When P1 Rb1 S1 Se2 (Immm) is calculated with HSE06, the formation energy per atom is -0.66 eV/atom.
When Ga2Al4P3Sb3 (P3m1) is calculated with LDA (remark: doubtful: it includes the strain energy of another functional's geometry), the formation energy per atom is -0.24 eV/atom.
When Cu1 La1 Pt2 Zn2 (Cccm) is calculated with HSE06, the formation energy per atom is -0.76 eV/atom.
When Au3 Pd1 (Pmm2) is calculated with OFR2, the formation energy per atom is -0.05 eV/atom. Experiment gives Au3 Pd1 (alloy, Fm-3m) a formation enthalpy of -32 kJ/mol (298 K, direct reaction calorimetry).
When ordered In0.75Ga0.25Te0.5Se0.25S0.25 (Cm) is calculated with PET-OMat-S+D3(BJ) (machine-learned potential), the formation energy per atom is -0.39 eV/atom.
When magnesium orthogermanate (Imma) is calculated with HSE06, the formation energy per atom is -2.41 eV/atom.
When Si6 V1 W2 (C222) is calculated with LAK (remark: doubtful: it includes the strain energy of another functional's geometry), the formation energy per atom is -0.23 eV/atom.
When Be1 Se4 Zn3 (P-43m) is calculated with PBEsol, the formation energy per atom is -0.69 eV/atom.
When La2 Rh3 Zn1 (R-3m) is calculated with HSE06 (remark: doubtful: it includes the strain energy of another functional's geometry), the formation energy per atom is -0.85 eV/atom.
When HfTiZn (P4/nmm) is calculated with MS2 (remark: doubtful: it includes the strain energy of another functional's geometry), the formation energy per atom is 0.01 eV/atom.
When Al2 C4 Mo5 Ti1 (P3m1) is calculated with optB88-vdW (remark: doubtful: it includes the strain energy of another functional's geometry), the formation energy per atom is -0.23 eV/atom.
We ran LDA on Ge1 Ti5 (Cmmm) (remark: doubtful: it includes the strain energy of another functional's geometry) and found that its formation energy per atom is -0.28 eV/atom.
When Hf1 Ni5 (F-43m) is calculated with SevenNet-0 (machine-learned potential), the formation energy per atom is -0.36 eV/atom.
When F2 H1 Na3 (P-3m1) is calculated with RPA@r2SCAN, the formation energy per atom is -2.08 eV/atom.
When Br2ICl (C2/m) is calculated with rVV10, the formation energy per atom is -0.43 eV/atom.
When Pb1 Sb2 Zn1 (I-42d) is calculated with N12, the formation energy per atom is 0.12 eV/atom.
When Ba1 Cl1 N3 (P21/m) is calculated with LAK, the formation energy per atom is -1.16 eV/atom.
When BaMgSe2 (Pmmn) is calculated with PBEsol, the formation energy per atom is -1.64 eV/atom.
When Cu2 Hf1 (P6/mmm) is calculated with LDA, the formation energy per atom is -0.18 eV/atom.
We ran r2SCAN+rVV10 on Lu1 O6 Ta1 Zr1 (P42nm) and found that its formation energy per atom is -3.59 eV/atom.
When CaCu2Sn (R-3m) is calculated with PBEsol, the formation energy per atom is -0.25 eV/atom.
When In3BiO7 (Cmcm) is calculated with BLYP (remark: doubtful: it includes the strain energy of another functional's geometry), the formation energy per atom is -1.20 eV/atom.
When ordered LaPtI0.25Br0.75 (Cm) is calculated with PET-OMat-S+D3(BJ) (machine-learned potential), the formation energy per atom is -1.52 eV/atom.
When Al2 Ni1 Ti1 (P4/mmm) is calculated with HSE06 (remark: doubtful: it includes the strain energy of another functional's geometry), the formation energy per atom is -0.49 eV/atom.